Calculated properties

* trigonal TaZr3Hf2N6 (space group P3m1), -1.5% biaxial strain in the (0001) plane: SevenNet-l3i5 (machine-learned potential) volume 11.5 Å³/atom
* cubic AlSc3N4 (space group P-43m), -1.5% uniaxial strain along [110]: SevenNet-0+D3(BJ) (machine-learned potential) energy relative to the unstrained cell 1.466 meV/atom, uniaxial stress, positive in tension -2.406 GPa
* tetragonal InSc2YN4 (space group I-4m2), -0.75% biaxial strain in the (001) plane: DFT-PBEsol lowest optical phonon at the zone centre (negative if imaginary) 140.9 cm⁻¹
* monoclinic Al4GaInN6 (space group Cm): DFT-PBEsol mean electron mass 0.25 m_e
* Hg2AsF (space group R3m), at 10 GPa: DFT-PBE density of states within about 0.2 eV of the Fermi level 0.258 states/eV per atom, mean Fermi velocity 6.494 10⁵ m/s
* cubic In3ScN4 (space group Pm-3m), +2.4% uniaxial strain along [111], other dimensions held: DFT-PBE (remark: without LO-TO splitting) top optical phonon 453 cm-1
* MoB (space group I41/amd), +2% uniaxial strain along [110]: DFT-PBEsol computed band gap 0.00 eV; vs experimental value: unstrained MoB (α, I41/amd): band gap 0 eV (metallic, no gap)
* tetragonal GeSi3 (space group P-4m2), +1% biaxial strain in the (100) plane: DFT-PBEsol (remark: without LO-TO splitting) top optical phonon 482 cm-1; vs experimental value: Si0.75Ge0.25 (diamond-type random alloy, Fd-3m): highest zone-centre phonon 502 cm⁻¹ (film, 300 K, Raman scattering)
* monoclinic Zn3CdMg2O6 (space group Cm), -0.75% uniaxial strain along [001]: vdW-DF-cx volume 12.8 Å³/atom
* monoclinic Mo4SeTe7 (space group Pm): rev-vdW-DF2 (remark: doubtful) mean electron mass 0.53 m_e
* orthorhombic Zr2HfSr3O9 (space group Cmmm): DFT (r2SCAN) density 6.008 g/cm³, mean distance to the nearest neighbour 2.226 Å, lattice constant a 5.849 Å, lattice constant b 17.55 Å, lattice constant c 4.135 Å, mean distance from the Zr site to its 6 nearest neighbours 2.074 Å
* rhombohedral BST 50/50 (space group R3m): DFT-PBE volume 12.9 Å³/atom
* orthorhombic AlB3N4 (space group Imm2), at 4.5 GPa: DFT (LDA) mean electron mass 0.47 m_e
* trigonal HfSi5Ge6 (space group P3m1): PET-MAD-S 1.6 (machine-learned potential) energy of formation 0.11 eV/atom
* rhombohedral In8N7As (space group R3): GFN1-xTB (tight binding) (remark: doubtful: it relaxed to a cell whose proportions differ from the given one's by over 8%; without LO-TO splitting) top optical phonon 427 cm-1
* BiVSe4 (space group P21/m), started as P21: HSEsol computed band gap 1.41 eV